Calculated properties

Li$_{6}$Rh$_{2}$O$_{7}$ (P-1) / r²SCAN / on-site magnetic moment m_Rh 0.51 μ_B
Ba$_{2}$LaTaO$_{6}$ (C2/m) / r²SCAN / computed direct band gap with SOC 4.23 eV
TeSe2O6 (P21/c) / r²SCAN / EFG V$_{zz}$ (Te) 7.33 ×10²¹ V/m² / EFG asymmetry parameter η at the Te site 0.61 / EFG V$_{zz}$ (Se) -35.2 ×10²¹ V/m² / EFG asymmetry parameter η at the Se site 0.03
Th3P4-type Nd$_{3}$Te$_{4}$ / r²SCAN+rVV10 (remark: 4f levels left out) / computed energy gap including spin-orbit interaction 0.00 eV
Sr$_{2}$BiAlSe$_{5}$ (Cmc2$_{1}$) / HSE06 / computed band gap E$_{g}$ 2.36 eV
Sr2Pd3AsP2 (Immm) / r²SCAN / electronic density of states at the Fermi level N(E$_{F}$) 0.30 per eV per atom
CoSbS (P2$_{1}$3) / r²SCAN / ratio of bulk modulus to shear modulus 1.28 / longitudinal sound velocity 5.84 km/s / transverse elastic wave velocity v$_{t}$ 3.61 km/s / Debye velocity 3.98 km/s / Debye temperature 466 K / minimum lattice contribution to the thermal conductivity 1.1 W/m-K; vs experimental value: CoSbS (orthorhombic Pbca): Debye temperature = 426 K (single crystal, calorimetric, heat capacity); CoSbS (phase not stated): longitudinal speed of sound = 5878 m/s (ultrasonic), transverse speed of sound = 3542 m/s (ultrasonic)
Ba3Sr (P4/mmm) / r²SCAN / Re ε$_{r}$ at 633 nm wavelength -4.5 / optical dielectric constant (imaginary part, 633 nm) 7.1
NiAu2(CN)8·8H2O (P-1) / r²SCAN+rVV10 / absolute local spin moment on Ni including SOC 1.69 μ_B / total spin magnetization with SOC 2.00 μB per formula unit
Cs$_{2}$AuHgCl (P4/nmm) / r²SCAN+rVV10 shifted to the HSE06 gap / refractive index perpendicular to the c axis at 589 nm 2.63 / index of refraction along c at a wavelength of 589 nm 3.49
Co2PtSn4 (R-3m) / r²SCAN / ⟨V$_{Bader}$⟩(Co) 14.2 Å3 / ⟨V$_{Bader}$⟩(Pt) 22.9 Å3 / ⟨V$_{Bader}$⟩(Sn) 20.2 Å3
Sc$_{3}$Ni$_{2}$CuZn$_{3}$ (P-62m) / r²SCAN / EFG V$_{zz}$ (Sc) 1.28 ×10²¹ V/m² / EFG asymmetry parameter η at the Sc site 0.32 / Sc quadrupolar coupling magnitude 6.79 MHz / highest Sc NQR frequency 1.44 MHz / EFG V$_{zz}$ (Ni) 6.00 ×10²¹ V/m² / EFG asymmetry parameter η at the Ni site 0.00
NaAcTe2 (R-3m) / r²SCAN+rVV10 / n(Ac 6d) per atom summed over filled states 1.9 / n(Ac 5f) per atom summed over filled states 0.4 / centroid of the occupied Ac 5f PDOS (E$_{VBM}$ = 0) -1.90 eV / n(Te 5s) per atom summed over filled states 1.7 / centroid of the occupied Te 5s PDOS (E$_{VBM}$ = 0) -9.64 eV / n(Te 5p) per atom summed over filled states 4.7
OsTe2 (Pnnm) / r²SCAN / shear elastic modulus 85.4 GPa / Young modulus 210 GPa / transverse contraction ratio 0.23 / volumetric mass density 10.6 g/cc / hydrostatic bulk modulus 129 GPa / Ranganathan–Ostoja-Starzewski anisotropy index 0.41
C$_{4}$H$_{8}$Cl$_{4}$N$_{3}$O$_{2}$P$_{3}$ (Cc) / r²SCAN+rVV10 / CBM effective mass 12.00 m0
RbPbMoF6 (Imma) / HSE06 / computed band gap E$_{g}$ 3.22 eV